Simulation summary

Ag2HgO2 in P43212 was studied in DFT-HSE06, where its calculated minimum direct energy gap equals 1.46 eV, its calculated electronic band gap Eg with SOC included equals 1.45 eV, its density equals 8.61 g/cm3 and its ΔE vs. competing phases equals 9 meV atom⁻¹. Within r2SCANh, rhombohedral CaHfN2 in R-3m is found to have a net magnetic moment μ of 0.00 Bohr magnetons per atom. Within r2SCANh, monoclinic silver(II) oxide is found to have a calculated energy band gap of 0.80 eV. When AgO (P21/c) is measured, the band gap is 1.1 eV (upper end of a quoted experimental range). tetragonal Ag2CdGeTe4 in I-42m (temperature: 300) was studied in Boltzmann equation in r2SCAN (remark: without scattering by electrons), where its average lattice thermal conductivity at 300 K from the Boltzmann transport equation with r2SCAN equals 1.08 W/m-K, its smallest principal value of the lattice thermal conductivity tensor at 300 K calculated with the r²SCAN functional equals 0.95 W/m-K and its maximum-to-minimum directional phonon thermal conductivity ratio at 300 K from the r²SCAN functional equals 1.21. Within DFT-r2SCAN, the monoclinic ZnMo2O7 (11-1) surface in P2_1 is found to have a γ_surf of 0.29 J/m2. TaNb4C4 in I4/m was studied in r2SCAN+rVV10, from the optical spectrum, where its Drude plasma frequency equals 3.99 eV. orthorhombic RbGe3As3 in Pnma was studied in r2SCAN's bands fitted to HSE06's (with spin-orbit coupling), where its Eg used (HSE06+SOC) equals 1.57 eV. The (001) surface of BaSm2O4 in Pnma was studied in DFT-r2SCAN (remark: 4f levels left out), where its ionization energy equals 4.84 eV. wolframite-type indium niobate was studied in ensemble Monte Carlo (on r2SCAN's valleys corrected by HSE06) (remark: with couplings borrowed from higher states), where its drop in electron drift velocity from its peak to its value at twice the peak field equals 8 %, its peak drift velocity vp of electrons equals 0.63 10⁷ cm/s, its electric field to reach 90% of the maximum electron drift velocity equals 410 kV/cm, its electron drift mobility in the field direction from Monte Carlo simulation equals 32 cm²/(V s), its average electron energy at 300 kV/cm equals 0.065 eV and its electron v_avg from x = 0 to 50 nm under an applied field of 300 kV/cm equals 0.50 10⁷ cm/s. Within r2SCAN+U, monoclinic HfVO4 in P2/c is found to have a fully quasiharmonic direction-averaged coefficient of linear thermal expansion at 300 K (r²SCAN+U) of 6.7 ppm/°C and a degree of cancellation of the positive thermal expansivity contribution by negative-γ phonon modes at T = 300 K (Hubbard-corrected r2SCAN) of 0.00 %. Within r2SCAN+rVV10, monoclinic LiBaB3S6 in Cc is found to have a net magnetic moment μ of 0.00 Bohr magnetons per atom. Within DFT-PBEsol, tetragonal silver orthosilicate in P4_2/n is found to have a net magnetic moment μ of 0.00 Bohr magnetons per atom. Zr3TaN2 in P4/nmm was studied in DFT-r2SCAN, where its bulk modulus K equals 191 GPa. Ba4GaSn3 in Pmm2 was studied in DFT-r2SCAN (remark: the magnetic order is undecided), where its net magnetic moment μ equals 0.06 Bohr magnetons per atom. AgCuAl2Te4 in I-4 was studied in PBEsol, with HSE06's band energies, where its acoustic-phonon resistivity share ρac/ρ for electrons (nearest 5%) equals 5 %, its electron transport relaxation time τe equals 140 fs, its electron mobility along the highest-mobility axis (full matrix elements) equals 1600 cm²/(V s), its abs(S) at ne = 10¹⁸ cm⁻³ (same model) equals 220 μV/K, its electron density-of-states effective mass (HSE06) equals 0.15 m0 and its μe ⊥ c (tetragonal, trigonal or hexagonal) equals 1600 cm²/(V s). Within DFT-HSE06, tetragonal Cu2InBS4 in I-4 is found to have a calculated minimum direct energy gap of 2.44 eV and a calculated electronic band gap Eg with SOC included of 2.44 eV. Within Boltzmann equation in r2SCAN+U, tetragonal Mg30CdCoO32 in P4/mmm (remark: without scattering by spins) is found to have a lattice thermal conductivity anisotropy κ_max/κ_min at 300 K (r2SCAN+U, BTE) of 1.02, a minimum over directions of the lattice thermal conductivity κl at 300 K from Boltzmann transport using r2SCAN with a Hubbard U correction of 21.96 W/m-K and a κl,avg at T = 300 K from r²SCAN+U of 22.1 W/m-K. Within r2SCAN+DMFT at 600 K with a fixed double counting, paramagnetic, with an assumed rate for phonons, tetragonal Mn8Ir in I4/mmm is found to have a DMFT resistivity at 600 K of 140 μΩ-cm and a DMFT Seebeck coefficient at 600 K of -1 μV/K. Within DFT-r2SCAN, Mg3ZnS4 in P-43m is found to have a density of 2.53 g/cm3, a ΔE vs. competing phases of 35 meV atom⁻¹ and a cohesive energy Ec of 3.77 eV per atom. Within harmonic phonons (r2SCAN, with PBEsol+U's Born charges), orthorhombic Cu2NiO3 in Pmmn is found to have a zero-point energy (r2SCAN) of 57.4 meV atom⁻¹, a phonon cutoff frequency from r2SCAN of 590 1/cm, a lowest cell-doubling phonon frequency (r2SCAN, negative if imaginary) of 42 1/cm, an upper-to-lower edge frequency ratio of the lowest phonon band gap (r2SCAN, 1 if no gap) of 1 and a harmonic vibrational heat capacity per unit volume at 298 K calculated with r2SCAN of 3.463 MJ/(m³·K). Ti5Sn3 in P63/mcm was studied in r2SCAN+rVV10, where its rigidity modulus equals 55 GPa and its Young's modulus (Y) equals 144 GPa. Within vdW-DF3-opt2, for its lowest face, monoclinic KTa2Te4 in C2/m is found to have a surface energy of 0.29 J/m2 and a workfunction ϕ of 2.20 eV. orthorhombic Er3CSe2 in Immm was studied in DFT-PBEsol, where its electron-phonon resistivity at 300 K along the direction of highest conductivity equals 37.31 μΩ-cm, its maximum-to-minimum directional resistivity ratio equals 1.69, its Ziman resistivity ρe-ph at T = 77 K equals 9.58 μΩ-cm, its relative temperature coefficient of the electron-phonon resistivity, d(ln ρ)/dT, at 300 K equals 0.357 % per K, its τ_Drude(300 K) equals 6.3 fs and its DFT-PBEsol intraband plasma frequency equals 4.04 eV. rhombohedral Fe3O2(O2)3 in R-3 was studied in r2SCAN+U, where its volume per atom equals 10.8 A^3/atom. Within r2SCAN+rVV10, γ-barium pentafluoroaluminate in P2_1 is found to have a density of 4.69 g/cm3, a ΔE vs. competing phases of 10 meV atom⁻¹ and a cohesive energy Ec of 5.59 eV per atom. Experiment gives BaAlF5 (α, orthorhombic, P212121) a density of 4.53 g/cm³ (powder). rhombohedral GST124 in R3m was studied in DFT-HSE06, where its calculated minimum direct energy gap equals 0.45 eV. cubic Cd6GeO8 in Fm-3m was studied in DFT-r2SCAN, where its rigidity modulus equals 52 GPa and its Young's modulus (Y) equals 139 GPa. orthorhombic As2SO6 in P2_12_12 was studied in r2SCAN+rVV10, where its volume per atom equals 13.9 A^3/atom. When it is measured, the volume is 14.12 Å³/atom (diffraction). trigonal GaGeO3 in P-31m was studied in r2SCAN, of the electrons alone, at long wavelengths, where its birefringence magnitude equals 0.077 and its refractive index n equals 1.926. monoclinic BaBS3 in P2_1/c was studied in DFT-r2SCAN, where its rigidity modulus equals 12 GPa and its Young's modulus (Y) equals 32 GPa. Within DFT-r2SCAN, orthorhombic Cs2Ag3In in Pmma is found to have a rigidity modulus of 14 GPa and a Young's modulus (Y) of 34 GPa. rhombohedral LiV3O6 in R3 was studied in DFT-r2SCAN, where its E_form equals -2.61 eV per atom.